Computed values

Na2HgSiS4 (I-4); DFT (r2SCAN); volume 24.3 Å³ per atom
Ga2AlS4 (P63/mmc); r2SCAN+rVV10; volume 20.4 Å³ per atom
CsRbSc2O4 (P4/nmm); r2SCAN+rVV10; volume 18.1 Å³ per atom
barium tantalum oxynitride (BaTaO2N) (Cmc2_1); r2SCAN+rVV10; volume 14.3 Å³ per atom
Pb2Hf2ZrN3 (I4/mmm), spin-restricted; DFT (r2SCAN); volume 17.0 Å³ per atom
Mg2InVN4 (I-42m); r2SCAN+rVV10; volume 12.7 Å³ per atom
Li3Ca9Nd3Mg34Zn9 (R3m); DFT (r2SCAN); volume 23.6 Å³ per atom
rock salt sodium fluoride; DFT (r2SCAN); volume 12.0 Å³ per atom [measured: volume 12.49 Å³/atom (341 K, diffraction)]
LaMgAgAs2 (P3m1); DFT (r2SCAN); volume 23.9 Å³ per atom
Al7IrW12O48 (P1); DFT (r2SCAN); volume 15.6 Å³ per atom
thallium(I) orthovanadate (Tl3VO4) (P6_3); DFT (r2SCAN); volume 21.5 Å³ per atom
Ag3SF (R3c); DFT (r2SCAN); volume 18.4 Å³ per atom
Ti8Ru13Ge7 (P4/nmm); DFT (r2SCAN); volume 13.9 Å³ per atom
η-W6Fe6C; DFT (r2SCAN); volume 12.9 Å³ per atom [measured: volume 12.56 Å³/atom (diffraction)]
Tl2TiNb12O33 (Cmmm); DFT (r2SCAN); volume 14.9 Å³ per atom
Ba2La5As2Se3S2 (I4/mmm); DFT-PBEsol; volume 28.6 Å³ per atom
ZnGe(BO3)2 (R-3); DFT (r2SCAN); volume 8.7 Å³ per atom
Ir2Te3Se3 (P21); r2SCAN+rVV10; volume 22.8 Å³ per atom
Lu4Sc2Hf4C8Bi (P2/m); DFT (r2SCAN); volume 16.1 Å³ per atom
CaCdHf2O6 (Pmc2_1); DFT (r2SCAN); volume 12.6 Å³ per atom
Zr3Zn3O (Fd-3m); DFT (r2SCAN); volume 15.8 Å³ per atom
YFe5Sn (P4/nmm); DFT (r2SCAN); volume 16.3 Å³ per atom
NaMg2GaTe4 (C2/m); r2SCAN+rVV10; volume 33.4 Å³ per atom
Pt5Cu (I4/mmm); DFT-PBEsol; volume 14.5 Å³ per atom
Mg2HfTi2CN4 (Immm); DFT (r2SCAN); volume 10.4 Å³ per atom
Mg3S3Cl4 (Cm); DFT (r2SCAN); volume 23.0 Å³ per atom
AgCuZnSiS4 (Pc); hybrid DFT (HSE06); volume 19.6 Å³ per atom
AgC12As4N12F31 (P1); HSE06+D3; volume 14.7 Å³ per atom
Hf3Ti5V (P-62m); DFT (r2SCAN); volume 18.9 Å³ per atom
Ag2CdO4 (I41/amd); DFT (r2SCAN); volume 14.4 Å³ per atom
Ti24TaN26 (P3m1); DFT (r2SCAN); volume 9.5 Å³ per atom
Y4Pt9Al27 (C2/m); DFT (r2SCAN); volume 17.3 Å³ per atom